DFT results

PBEsol+DMFT predicts that Sc3CoAl3Ge2 [P-62m] (+0.5% biaxial strain in the (10-10) plane) has a calculated band gap of 0.0 eV.

DFT (LDA) predicts that tetragonal HfZrMoNi [No. 99] has a calculated band gap of 0.0 eV.

DFT-PBEsol predicts that AgO2 [Immm] has a calculated band gap of 0.0 eV.

RS-DDH predicts that monoclinic AgAu3Br3I [No. 8] has a calculated band gap of 3.8 eV.

When ZnSiAs2 (I-42d) is measured, the band gap is 1.7 eV (chalcopyrite, 298 K). r2SCAN50 gives chalcopyrite ZnSiAs2 [No. 122] a calculated band gap of 3.8 eV.

DFT-HSE06 predicts that orthorhombic RbNbSe3 [No. 36] (biaxial ε∥ = -1%, (001) plane) has a calculated band gap of 0.5 eV.

DFT-r2SCAN predicts that tetragonal NaScO2 [No. 141] has a calculated band gap of 4.0 eV.

DFT-HSE06 predicts that tetragonal CuSc2AsS2 [No. 119] has a calculated band gap of 1.9 eV.

B1WC predicts that rhombohedral CdAlBiS [No. 160] (at the lattice parameters of CdAlSbS) has a calculated band gap of 0.3 eV.

DFT-HSE06 gives LiSrCuCl5F [P1] a calculated band gap of 1.4 eV.

HSEsol predicts that tetragonal FeRh4Ge3 [No. 123] has a calculated band gap of 0.0 eV.

evGW0@r2SCAN gives monoclinic InSbS [No. 12] a calculated band gap of 1.8 eV.

DFT-PBEsol gives W2MoRu [Fm-3m] a calculated band gap of 0.0 eV.

M06-SX predicts that tetragonal KAgPo [No. 129] has a calculated band gap of 0.7 eV.

In the lab, ScVO4 (I41/amd) shows an optical gap of 3.49 eV (77 K, lowest band of the luminescence excitation spectrum). r2SCANh predicts that monoclinic ScVO4 [No. 13] has a calculated band gap of 3.1 eV.

Measurements on unstrained RuAl (Pm-3m) find a band gap of 0 eV (metallic, no gap). DFT-r2SCAN gives B2 RuAl (-3.6% [001] uniaxial strain) a calculated band gap of 0.0 eV.